Calculated properties

With DFT-r2SCAN, we obtain for Sr2CuGaO3S (space group P4/nmm) a calculated E_g of 1.2 eV. Experimentally, it has a band gap of 2.43 eV (powder, diffuse reflectance).
Calculations on vanadium manganese arsenide (VMnAs2) (space group P-3m1) with DFT-r2SCAN yield a mean V Bader volume of 10.8 Å3, a mean Mn Bader volume of 11.2 Å3 and a mean As Bader volume of 22.4 Å3.
Calculations on CsSbClF3 (space group I-42m) with r2SCAN shifted to the HSE06 gap yield a lowest photon energy with direct absorption coefficient α_dir ≥ 1 μm⁻¹ of 4.80 eV, a calculated offset of the absorption onset above the band gap of 0.04 eV, a lowest photon energy with direct absorption coefficient α_dir ≥ 10 μm⁻¹ of 4.82 eV, a linear absorption coefficient (direct transitions, 589 nm) of 0.00 per μm and a maximum theoretical PV efficiency for a 0.5-micrometer-thick absorber (direct absorption only) of 0.0 %.
Calculations on La2AuSn2 intermetallic (space group C2/m) with DFT-r2SCAN yield a heat of formation of -0.9 eV/atom.
Calculations on Cr2NiPt6 intermetallic (space group Fmmm) with DFT-r2SCAN yield a volume of 14 Å^3/atom.
With r2SCAN + spin-orbit coupling, we obtain for lithium calcium neptunium oxide (LiCaNpO5) (space group C2/c) a valence-band spin splitting of 0.00 meV, a linear spin-splitting coefficient for holes of 0.00 eV Å, an energy separation of the spin-split conduction bands of 0.00 meV and a conduction-band spin-splitting coefficient α of 0.00 eV Å.
Calculations on lanthanum scandium antimonide (La2ScSb3) (space group C2/m) with DFT-HSE06 yield a calculated electronic band gap E_g with SOC included of 0.00 eV.
With DFT-r2SCAN, we obtain for lanthanum gallium phosphide (La5Ga2P) (space group Pnma) a N(E_F) of 0.73 per eV per atom.
Calculations on GaSn4Sb5 (space group R3m) with r2SCAN+rVV10 yield an electron effective mass in the ab plane of 0.37 m0 and an electron mass parallel to the c-axis of 1.7 m0.
Calculations on Pd2Au intermetallic (space group Immm) with DFT-r2SCAN yield an avg. Im ε_inter for λ from 800 to 2500 nm of 36.
With r2SCAN+U, we obtain for silver nickel palladium oxide (AgNiPd2O6) (space group C2/m) a C44 of 4.4 GPa, a C55 of 3.3 GPa, a C66 of 70.0 GPa, a C15 of -2.0 GPa, a C25 of -2.4 GPa and a C35 of -4.6 GPa.
Calculations on Rb2SiSeS2 (space group C2/m) with DFT-HSE06 yield a calculated direct band gap of 3.70 eV and a calculated electronic band gap E_g with SOC included of 3.49 eV.